DFT results

| compound | space group | measured | method | calculated electronic band gap [eV] |
|---|---|---|---|---|
| SrLa2Se4 | Fd-3m, #227 | - | HSE06 | 3.08 |
| Na3Pa2NbN6 | C2/m, #12 | - | HSE06 | 2.33 |
| Sr2P2TeO9 | P-1, #2 | - | HSE06 | 5.10 |
| K3Li2PtF9 | P-3m1, #164 | - | HSE06 | 4.78 |
| Y3O2(SeO3)2Cl | Pnma, #62 | - | HSE06 | 5.85 |
| Li4Cu3AcF12 | Im-3, #204 | - | HSE06 | 0.00 |
| Ba6Sr2Ca | P2_1/m, #11 | - | r²SCAN | 0.00 |
| CaMgAsCl | R-3m, #166 | - | r2SCAN+rVV10 | 2.32 |
| Ba2Au2BiAs | P-6m2, #187 | - | HSE06 | 0.00 |
| NiInIO6 | P4_2nm, #102 | - | HSE06 | 2.54 |
| Ca2ZnSb2 | P21/c | - | HSE06 | 0.83 |
| AgGeTe3 | Cc, #9 | - | HSE06 | 1.17 |
| LiThPdIn | F-43m | - | HSE06 | 0.47 |
| Fr2KAmCl6 | Fm-3m, #225 | - | HSE06 | 3.10 |
| rock-salt TlBr | Fm-3m, #225 | TlBr (Pm-3m): band gap = 2.68 eV | r2SCAN+rVV10 | 2.29 |
| NaNbO(SeO3)2 | Cmc2_1, #36 | - | GW (G0W0@r2SCAN) | 4.88 |
| Ba2PtBiN | P4/mmm, #123 | - | r2SCAN+rVV10 | 0.00 |
| AgAlSnSe4 | I-4, #82 | AgAlSnSe4 (tetragonal): band gap = 1.85 eV | HSE06 | 2.09 |
| Fe2Al | Cmcm | - | r²SCAN | 0.00 |
| RbNa2CeBr6 | R3, #146 | - | HSE06 | 4.85 |
| Rb2PuAs2O6 | C2/m, #12 | - | HSE06 | 2.72 |
| KPu2Cl6 | P-31m, #162 | - | r2SCAN+rVV10 | 0.00 |
| CaMo(PO4)2 | C2/m, #12 | - | r2SCAN+U | 1.58 |
| C26H24N2O4 | P-1 | - | HSE06 | 4.63 |